Computed values

formula, symmetry, functional, result, measured
monoclinic LiBaBO3, "P2_1/c, monoclinic", r2SCAN with spin–orbit coupling, valence spin splitting 0.00 meV; valence spin splitting coefficient α 0.00 eV Å; conduction spin splitting 0.00 meV; conduction spin splitting coefficient α 0.00 eV Å, -
orthorhombic V12NiAl3, "Pmmm, orthorhombic", DFT-r2SCAN, volume 13 Å³/atom, -
Sr3Ga2Al4, C2/m, DFT-r2SCAN, resistivity times mean free path along worst axis 53.2 ×10⁻¹⁶ Ω m², -
monoclinic SrCoPoO5, "C2/c, monoclinic", r2SCAN+U, mean Bader charge (Sr) 1.67 e; mean Bader charge (Co) 1.41 e; mean Bader charge (Po) 2.97 e; mean Bader charge (O) -1.21 e, -
orthorhombic La2Rh4Ga3, "Cmce, orthorhombic", DFT-r2SCAN, plasma frequency 2.69 eV; rms Fermi velocity 3.60 ×10⁵ m/s; resistivity times mean free path 25.4 ×10⁻¹⁶ Ω m²; lowest plasma frequency 2.34 eV; highest plasma frequency 2.91 eV; resistivity times mean free path along best axis 22.3 ×10⁻¹⁶ Ω m², -
tetragonal Sc2IrCu, "P4/mmm, tetragonal", DFT-r2SCAN, states at the Fermi level per eV per atom of its element (Sc 3d) 0.55; states at the Fermi level per eV per atom of its element (Ir 5d) 0.24; states at the Fermi level per eV per atom of its element (Cu 3d) 0.13, -
triclinic C10H9ClO3, "P-1, triclinic", r2SCAN+rVV10, distance to the next valence band 0.00 eV, -
rhombohedral Y4RuCu2In, "R-3m, rhombohedral", DFT-r2SCAN, wavelength (dip in reflectance) 450 nm; reflectance (dip in reflectance) 41 %, -
cubic TbRh3C, "Pm-3m, cubic", DFT-r2SCAN, reflectance (450 nm) 52 %; reflectance (550 nm) 55 %; reflectance (633 nm) 50 %; reflectance (650 nm) 49 %, -
tetragonal Ba2CuOsO6, "I4/mmm, tetragonal", r2SCAN+U, states at the Fermi level per eV per atom of its element (Ba 5d) 0.095; states at the Fermi level per eV per atom of its element (Cu 3d) 0.26; states at the Fermi level per eV per atom of its element (Os 5d) 2.40; states at the Fermi level per eV per atom of its element (O 2p) 0.46, -
hexagonal TiPdGe, "P-62m, hexagonal", DFT-r2SCAN, interband ε2 (0.5 eV) 66; interband ε2 (0.75 eV) 44; interband ε2 (1 eV) 31; interband ε2 (1.25 eV) 29; interband ε2 (1.5 eV) 31; interband ε2 (2 eV) 17, -
half-Heusler VCoSb, -, DFT-r2SCAN, mean Bader charge (V) 1.06 e; mean Bader charge (Co) -0.74 e; mean Bader charge (Sb) -0.32 e, -
monoclinic HfSbSe4, "C2/m, monoclinic", r2SCAN+rVV10, mean Bader basin volume (Hf) 13.3 Å³; mean Bader basin volume (Sb) 19.3 Å³; mean Bader basin volume (Se) 31.3 Å³, -
orthorhombic Rb2Se3, "Cmc2_1, orthorhombic", r2SCAN+rVV10, elastic constant (C11) 33.5 GPa; elastic constant (C12) 14.6 GPa; elastic constant (C13) 9.7 GPa; elastic constant (C22) 28.3 GPa; elastic constant (C23) 11.0 GPa; elastic constant (C33) 26.9 GPa, -
monoclinic Rb3Tm2BiTe6, "C2/m, monoclinic", r2SCAN+rVV10 shifted to the HSE06 gap, refractive index at long wavelengths 2.67; electronic permittivity 7.14; refractive index at 589 nm 3.02; birefringence at long wavelengths 0.212; birefringence at 589 nm 0.361; Abbe number 5.2, -
monoclinic copper molybdate, "P2_1/c, monoclinic", DFT-r2SCAN, volume 13 Å³/atom, CuMoO4 (P-1): volume = 11.13 Å³/atom (diffraction)
Tb2Ni2In, P4/mbm, DFT-r2SCAN, unscreened plasma energy of free electrons 3.88 eV; least unscreened plasma energy over polarisations 3.56 eV; lowest plasmon 13.55 eV; plasmonic quality −ε1/ε2 at 633 nm 0.23; sunlight absorbed by an opaque piece 38 %; daylight through a 10 nm film 25 %, -
tetragonal YAg3, "I4/mmm, tetragonal", DFT-r2SCAN, interband ε2 (3 eV) 6.1; interband ε2 (5 eV) 7.1, -
monoclinic Sr2BiSbO6, "P2_1/c, monoclinic", DFT-r2SCAN, energy above hull 5 meV/atom; cohesive energy 4.78 eV/atom; density 6.80 g/cm³; formation energy with spin-orbit coupling -2.182 eV/atom, -
rhombohedral SrPdGaAl, "R3m, rhombohedral", DFT-r2SCAN, nearest neighbours (Pd–Al) 2.54 Å; nearest neighbours (Pd–Ga) 2.58 Å; nearest neighbours (Sr–Ga) 3.36 Å, -
tetragonal HfPtAu, "P4/mmm, tetragonal", DFT-r2SCAN, permittivity at 633 nm (ε1) 12; permittivity at 633 nm (ε2) 8.7, -
monoclinic La6AsTe3S2, "C2/m, monoclinic", r2SCAN+rVV10, colour CIELAB (L*) 47; colour CIELAB (a*) -4; colour CIELAB (b*) -12; colour CIELAB (C*) 12, -
tetragonal Ti2Ge, "P4/nmm, tetragonal", DFT-r2SCAN, states at the Fermi level 0.66 per eV per atom, -
orthorhombic CuZn2Ga, "Cmcm, orthorhombic", DFT-r2SCAN, absorption of a small sphere in water (400 to 700 nm) 6.7 μm²/μm³; absorption of a small sphere in water (700 to 1350 nm) 3.4 μm²/μm³, -